DFT results

| Crystal | Symmetry | System | Theory | Result | expt. |
|---|---|---|---|---|---|
| MgCa2Si3 | #166 | - | PET-MAD-S 1.6 (machine-learned potential) | softest optical mode frequency at q = 0 (negative if unstable) -256.4 1/cm | - |
| IrRh2Sb | #139 | - | HSE06 | calculated band-gap energy 0.0 eV | - |
| bismuth oxide | #167 | - | HSE06 | average volume per atom 16 Å³/atom | Bi2O3 (P-421c): volume = 16.91 Å³/atom (diffraction) |
| TaPd2 | Immm | - | TM | average volume per atom 15 Å³/atom | volume = 15.36 Å³/atom (diffraction) |
| Zn4S2SeTe | #121 | - | r²SCAN | calculated direct gap Eg,dir 1.814 eV | - |
| Au2RbK2CsP2 | #6 | ε_biax = +2% in the (001) plane, all other strains zero | HSE06 | calculated direct gap Eg,dir 1.496 eV; energy relative to the unstrained structure 2.981 meV per atom; direction-averaged in-plane stress σip (positive for tension) 0.715 GPa | - |
| nickel orthosilicate | #227 | ε_biax = +3% in the (111) plane, all other strains zero | PET-OMat-S (machine-learned potential) | energy relative to the unstrained structure 23.28 meV per atom; direction-averaged in-plane stress σip (positive for tension) 12.07 GPa | - |
| Ac2ZnO4 | #139 | - | LDA | average volume per atom 14 Å³/atom | - |
| magnesium zirconate | #167 | - | r²SCAN | average volume per atom 12 Å³/atom | - |
| TiZrSe4 | #10 | -1% [010] uniaxial strain | r²SCAN+D3(BJ) | electronic DOS in a window of about ±0.2 eV centered on the Fermi energy 0.093 states/eV per atom; energy relative to the unstrained structure 0.868 meV per atom; uniaxial stress (tension positive) -1.119 GPa | - |
| Zn4Mg3Te7 | #160 | - | r²SCAN | average volume per atom 31 Å³/atom | - |
| PbLi2GeS3Se | #8 | - | PET-MAD-S 1.6 (machine-learned potential) | average volume per atom 22 Å³/atom | - |